How well do first-principles methods describe Zr2Ir6B (Fm-3m)?

Lattice constant a. Experiment gives 7.99 Å (powder, X-ray diffraction). Calculations give 8.072 Å with r²SCAN.